{"formula": "AlCoNbRu", "sg": "P4mm", "case": "uniaxial strain ∥ [001]: -1%", "xc": "PBEsol", "volume [Å³/atom]": 13.5}
{"formula": "zinc-blende CdTe", "sg": "F-43m", "xc": "SCAN", "volume [Å³/atom]": 34.8, "experimental value": "volume = 34.01 Å³/atom (diffraction)"}
{"formula": "KS2Ti", "sg": "R-3m", "xc": "PBEsol", "remark": "doubtful", "volume [Å³/atom]": 19.9}
{"formula": "C5Ta2Ti2V", "sg": "R-3m", "case": "+0.75% biaxial strain parallel to (0001)", "xc": "PET-MAD-S 1.6 (machine-learned potential)", "volume [Å³/atom]": 10.4}
{"formula": "AlFe6SbZr4", "sg": "P-3m1", "case": "↑↓↑↓ spin stacking of (0001) planes", "xc": "PBEsol", "volume [Å³/atom]": 14.9}
{"formula": "SnPtS2Se2", "sg": "P2/m", "xc": "rev-vdW-DF2", "volume [Å³/atom]": 22.6}
{"formula": "ordered InCl0.5Br0.5", "sg": "R-3m", "xc": "PET-OMat-S (machine-learned potential)", "volume [Å³/atom]": 35.6}
{"formula": "fcc lanthanum trihydride", "xc": "PBEsol", "volume [Å³/atom]": 10.4}
{"formula": "ilmenite O3SnTi", "xc": "PBEsol", "volume [Å³/atom]": 15.3}
{"formula": "AlGa5N6", "sg": "Cm", "case": "-3.6% biaxial strain parallel to (001)", "xc": "GFN1-xTB (tight binding)", "volume [Å³/atom]": 12.3}
{"formula": "Ga3AlAs4", "sg": "P3m1", "case": "+3.6% uniaxial strain along [0001]", "xc": "r²SCAN", "volume [Å³/atom]": 23.4}
{"formula": "ordered NiP0.5As0.5", "sg": "Amm2", "case": "Amm2-ordered, unlike-pair fraction 50%", "xc": "PBE", "volume [Å³/atom]": 13.7}
{"formula": "Co7Mo6", "sg": "R-3m", "case": "+1.6% biaxial strain parallel to (0001)", "xc": "PBEsol", "volume [Å³/atom]": 12.5, "experimental value": "unstrained Co7Mo6 (R-3m): volume = 12.90 Å³/atom (diffraction)"}
{"formula": "PbZrO2Se", "sg": "P4/mmm", "case": "at 3 GPa", "xc": "PBE", "volume [Å³/atom]": 18.7}
{"formula": "Br2GeIRb", "sg": "P4/mmm", "xc": "PBEsol", "volume [Å³/atom]": 34.8}
{"formula": "B2 RuZr", "sg": "Pm-3m", "xc": "PBEsol", "volume [Å³/atom]": 16.9, "experimental value": "volume = 17.21 Å³/atom (diffraction)"}